Computed values

PET-OMat-S (machine-learned potential) gives Ru$_4$Pt$_2$NiAl$_7$ (space group C2/m, no. 12) a formation energy per atom of -0.8 eV atom⁻¹.

optB88-vdW predicts that YGe (space group F-43m, no. 216) has a formation energy per atom of 0.0 eV atom⁻¹.

SG4 gives Au$_6$Pt$_5$ (space group Immm, no. 71) (remark: doubtful: it includes the strain energy of another functional's geometry) a formation energy per atom of 0.2 eV atom⁻¹.

HSE06+D3(BJ) gives W$_2$NbS$_5$Te (space group P3m1, no. 156) a formation energy per atom of -0.9 eV atom⁻¹.

r2SCAN+SOC gives Ga$_7$P$_2$As$_4$Sb (space group R3m, no. 160) (remark: doubtful: it includes the strain energy of another functional's geometry) a formation energy per atom of -0.4 eV atom⁻¹.

GGA-PBEsol gives Pb3S2Te (space group P-3m1) (P3m1 order with 33% unlike pairs) a formation energy per atom of -0.5 eV atom⁻¹.

SCAN gives Zn$_2$Pb$_5$S$_5$Se$_2$ (space group Cm, no. 8) (remark: doubtful: it includes the strain energy of another functional's geometry) a formation energy per atom of -0.6 eV atom⁻¹.

LDA gives V$_2$Ti$_2$O$_7$ (space group Fd-3m, no. 227) (remark: doubtful: it includes the strain energy of another functional's geometry) a formation energy per atom of -2.7 eV atom⁻¹.

MS-PBEl gives YO$_2$ (space group I4$_1$/amd, no. 141) a formation energy per atom of -2.5 eV atom⁻¹.

SevenNet-l3i5 (machine-learned potential) predicts that Rb$_4$MoS$_4$ (space group P-43m, no. 215) has a formation energy per atom of -1.0 eV atom⁻¹.

HSE predicts that MgV2B6 (space group P6/mmm) (remark: doubtful: it includes the strain energy of another functional's geometry) has a formation energy per atom of -0.6 eV atom⁻¹.

HSE06+D3(BJ) predicts that Ta$_2$W$_2$S$_7$Te (space group P3m1, no. 156) (remark: doubtful: it includes the strain energy of another functional's geometry) has a formation energy per atom of -1.0 eV atom⁻¹.

r2SCAN+rVV10 predicts that C$_{12}$H$_4$Br$_4$Se$_2$S$_4$ (space group P-1, no. 2) has a formation energy per atom of 0.2 eV atom⁻¹.

r²SCAN predicts that Ag$_2$AlGaO$_4$ (space group P2/m, no. 10) has a formation energy per atom of -1.8 eV atom⁻¹.

r2SCAN+rVV10 gives HfCrN (space group P4/nmm, no. 129) a formation energy per atom of -1.2 eV atom⁻¹.

r²SCAN gives La$_2$Sb (space group I4/mmm, no. 139) a formation energy per atom of -1.1 eV atom⁻¹. Measurements on it find a formation enthalpy of -293.8 kJ/mol, or -1.015 eV/atom (300 K, direct-reaction isoperibol calorimetry).

r²SCAN gives AsAl$_3$N$_3$Sb (space group Cm, no. 8) a formation energy per atom of -0.8 eV atom⁻¹.

LDA predicts that a sheet of MgSi$_{12}$ (remark: doubtful: it includes the strain energy of another functional's geometry) has a formation energy per atom of 0.7 eV atom⁻¹.

GGA-PBEsol gives Pd$_5$Zn$_4$Al (space group P4/mmm, no. 123) a formation energy per atom of -0.6 eV atom⁻¹.

GGA-PBEsol gives CdYCu$_4$ (space group F-43m, no. 216) a formation energy per atom of -0.3 eV atom⁻¹.

optB86b-vdW gives MgHgPb$_2$As$_4$ (space group I-4, no. 82) (remark: doubtful: it includes the strain energy of another functional's geometry) a formation energy per atom of 0.0 eV atom⁻¹.

optPBE-vdW predicts that Co$_3$PdNi$_4$ (space group Cm, no. 8) (remark: doubtful: it includes the strain energy of another functional's geometry) has a formation energy per atom of 0.1 eV atom⁻¹.

GGA-PBEsol predicts that AgCuHgGeTe4 (space group I-4) has a formation energy per atom of -0.1 eV atom⁻¹.

LDA gives HfSSe (space group P6$_3$mc, no. 186) a formation energy per atom of -1.5 eV atom⁻¹.

r²SCAN predicts that LaScPtPdZn$_4$ (space group Amm2, no. 38) has a formation energy per atom of -0.6 eV atom⁻¹.

optB88-vdW gives LaCu$_6$As$_2$ (space group P4/mmm, no. 123) (remark: doubtful: it includes the strain energy of another functional's geometry) a formation energy per atom of -0.3 eV atom⁻¹.

vdW-DF2 predicts that Sr2Co2GeSi (space group P4mm) (remark: doubtful: it includes the strain energy of another functional's geometry) has a formation energy per atom of -0.4 eV atom⁻¹.

LDA predicts that BeCu$_2$GeTe$_4$ (space group I-4, no. 82) has a formation energy per atom of -0.1 eV atom⁻¹.

r²SCAN gives RuCoNiAl3 (space group P-3m1) (P-3m1 order with 0% unlike pairs) a formation energy per atom of -0.7 eV atom⁻¹.

AM05 gives Zr$_6$ZnBi$_2$ (space group P-62m, no. 189) (remark: doubtful: it includes the strain energy of another functional's geometry) a formation energy per atom of -0.4 eV atom⁻¹.

MACE-MPA-0 (machine-learned potential) gives AuZnAs (space group P-42m) a formation energy per atom of 0.0 eV atom⁻¹.

MACE-MPA-0 (machine-learned potential) gives Ti$_3$HfC$_3$ (space group Cmcm, no. 63) a formation energy per atom of -0.8 eV atom⁻¹.